Calculated properties

Task: estimate the WC result for trigonal InGaAlN3 (space group P3m1, #156) (uniaxial [0001] strain of -2.4%).
Answer: calculated band gap 1.0 eV

Task: estimate the SevenNet-0 (machine-learned potential) result for tetragonal PdMnSb (space group I-4m2, #119) (remark: not the ground state; doubtful).
Answer: average volume per atom 20 A^3/atom
As measured, PdMnSb (F-43m) has a volume of 20.16 Å³/atom (diffraction).

Q: What does PET-OMat-S (machine-learned potential) give for VSi4C5 (space group P3m1)?
A: The lowest zone-center optical phonon frequency (negative if imaginary) is 109.8 cm-1.

Q: What does SevenNet-0 (machine-learned potential) give for tetragonal Cs2FCl (space group P4/mbm, #127)?
A: The bulk modulus is 12 GPa.